Calculated properties

CdCu2O6Sn3 (P4mm) | DFT-HSE06 | magnetization M 0.07 μ_B/atom
ordered GeS0.5Te0.5 (Pm) | DFT-PBE | calculated E_gap 0.19 eV
iridium | DFT-PBE | bulk modulus K 359 GPa; vs experiment: bulk modulus 371 GPa (polycrystal, 298 K)
niobium diselenide (P63/mmc) | GFN1-xTB (tight binding) | V/N 17.5 Å³/atom; vs experiment: volume 21.44 Å³/atom (diffraction)
rock-salt tin selenide (Fm-3m), +2% (001) biaxial strain | DFT-r2SCAN | strain energy per atom 9.080 meV atom⁻¹ | direction-averaged in-plane stress σ_ip (positive for tension) 2.609 GPa
ScGaN2 (P4/mmm), on the lattice of ScAlN2 | PW91 | c44 162.7 GPa
MoS3, sheet | DFT-PBE (remark: doubtful: the cell may not be fully relaxed) | unit cell dimension b 6.674 Å | thickness d from the bottommost to the topmost atom 7.029 Å
SeTeV (P-3m1) | DFT-PBE | largest local spin magnetic moment μ_spin 1.141 μB
O6SnSr2Ti (Pmm2), pressure: 7.5 GPa | DFT-PBEsol (remark: doubtful) | electron effective mass 0.74 mₑ
Se4SnV, ultrathin sheet | PW91 | density of states N(E) averaged over approximately E_F ± 0.2 eV 0.370 states/eV per atom
CoNiRu (C2/m) | vdW-DF-C09 | magnetization M 0.61 μ_B/atom
ditungsten carbide (Pbcn), uniaxially strained by +2.4% along [001], zero transverse strain | DFT-PBE | density of states N(E) averaged over approximately E_F ± 0.4 eV 0.486 states/eV per atom
ordered InAl0.5Ga0.5S3 (P-6m2) | DFT-PBEsol | electron effective mass 0.09 mₑ
face-centered cubic molybdenum | DFT-PBE | V/N 16.0 Å³/atom; vs experiment: Mo (Im-3m): volume 15.58 Å³/atom (diffraction)
LuYO3 (P3m1) | DFT (LDA) | formation energy per atom -4.03 eV per atom
ordered Si0.5Ge0.25Sn0.25 (P-4m2), +2.4% (001) biaxial strain | DFT (LDA) | out-of-plane strain normal to (001) -2.058 %
Au2BiSbS4 (Cc) | PBE+D4 (remark: doubtful: it includes the strain energy of another functional's geometry) | formation energy per atom -0.12 eV per atom
MnRhSb6 (C2/m) | DFT (LDA) (remark: doubtful: it includes the strain energy of another functional's geometry) | formation energy per atom -0.11 eV per atom
NaKO (F-43m) | DFT-PBE | Poisson's ratio (Hill) 0.388
HfN3Ti2 (I4/mmm), +1.2% (100) biaxial strain | DFT-PBEsol | density of states N(E) averaged over approximately E_F ± 0.2 eV 0.366 states/eV per atom | strain energy per atom 4.778 meV atom⁻¹ | direction-averaged in-plane stress σ_ip (positive for tension) 6.447 GPa
Al3NiRu (I4mm) | SCAN | density of states N(E) averaged over approximately E_F ± 0.2 eV 0.301 states/eV per atom
ordered Hf0.25Ti0.75Si2 (Amm2), -1% (100) biaxial strain | DFT-PBE | density of states N(E) averaged over approximately E_F ± 0.4 eV 0.281 states/eV per atom | strain energy per atom 2.499 meV atom⁻¹ | direction-averaged in-plane stress σ_ip (positive for tension) -2.606 GPa
MnMoN2 (P-6m2), at the lattice parameters of WMoN2 | MS2 | calculated E_gap 0.00 eV
B2 GaNi, -2% (110) biaxial strain | revTPSS | density of states N(E) averaged over approximately E_F ± 0.2 eV 0.408 states/eV per atom | mean carrier speed at the Fermi energy 7.487 10⁵ m/s | strain energy per atom 10.31 meV atom⁻¹ | direction-averaged in-plane stress σ_ip (positive for tension) -7.092 GPa